First-principles data

We ran AMSET without the carriers' screening of phonons (r²SCAN's bands fitted to HSE06's, with spin-orbit coupling) on CsGaS₂-mC16 and found that its POP share of the total electron scattering rate at 600 K (pure crystal) is 98 %, its AMSET n-type PF_best/PF_worst at 600 K and the optimal doping for the best axis is 11.3, its maximum n-type power factor along the best axis at 600 K (AMSET) is 6.2 μW/(cm K²), its electrical conductivity σ calculated with AMSET for 10¹⁹ cm⁻³ electron doping at 600 K is 18 S/cm and its AMSET-calculated mobility at 600 K for an electron concentration of 10¹⁹ cm⁻³ is 11 cm2/V·s.
We ran HSE06 on BiInO3 (Pna21) and found that its volume per atom is 14.2 A^3/atom. In experiments on it, the volume is 13.99 Å³/atom (diffraction).
We ran r2SCAN on Rb₂MgGeTe₄ (I-42m) and found that its net magnetization is 0.00 μ_B/atom.
We ran r²SCAN+rVV10 on the (10-1) surface of Na₇Cd₅ (C2/m) and found that its surface energy σ is 0.45 J m⁻².